Formula & Space group & experiment & Functional & G [GPa] & Elastic modulus [GPa] & Lateral contraction ratio ν & Crystallographic density D_x [g cm⁻³] & Incompressibility K [GPa] & Universal anisotropy \\
\hline
RbCuC2 & P42/mmc & - & r²SCAN & 14.1 & 36.8 & 0.30 & 2.88 & 17.2 & 29 \\
tetragonal Ca2CuO2F2 & I4/mmm, No. 139 & - & r²SCAN & 59.2 & 152 & 0.28 & 4.09 & 112 & 1.2 \\
orthorhombic erbium osmium boride (ErOsB2) & Pnma, No. 62 & - & r²SCAN & 140 & 349 & 0.24 & 12.9 & 224 & 0.24 \\
orthorhombic Ba3ZnB5O10(PO4) & Pmn21, No. 31 & - & r²SCAN & 42.9 & 109 & 0.27 & 4.32 & 80.3 & 0.63 \\
Te3SeO8 & P-1 & - & r²SCAN+rVV10 & 21.1 & 54.6 & 0.29 & 5.60 & 43.0 & 1.3 \\
orthorhombic strontium nickel germanide (SrNiGe) & Pnma, No. 62 & - & r²SCAN & 28.4 & 72.0 & 0.27 & 5.38 & 49.8 & 1.7 \\
La3Ru3Zn8 & Immm & - & r²SCAN & 26.8 & 71.5 & 0.34 & 7.75 & 71.5 & 1.2 \\
tetragonal yttrium palladium silver germanide (Y2Pd3AgGe4) & P-4m2, No. 115 & - & r²SCAN & 27.1 & 75.6 & 0.39 & 7.97 & 117 & 0.52 \\
trigonal mercury tin sulfide (HgSnS) & P3m1, No. 156 & - & r²SCAN+rVV10 & 5.5 & 15.2 & 0.38 & 6.76 & 18.7 & 7.5 \\
cubic silver chromium selenide (AgCr2Se4) & Fd-3m, No. 227 & - & r²SCAN & 15.7 & 43.8 & 0.40 & 5.77 & 71.8 & 0.27 \\
BaCO3 & R3m & BaCO3 (Pnma): bulk modulus 50.4 GPa (high-pressure X-ray diffraction); BaCO3 (witherite, Pnma): density 4.28 g/cm³ (approximate value) & r²SCAN & 23.2 & 59.8 & 0.29 & 4.38 & 36.0 & 2.5 \\
monoclinic MgFeSi2O6 & C2/c, No. 15 & - & r²SCAN+U & 52.0 & 137 & 0.31 & 3.47 & 120 & 0.49 \\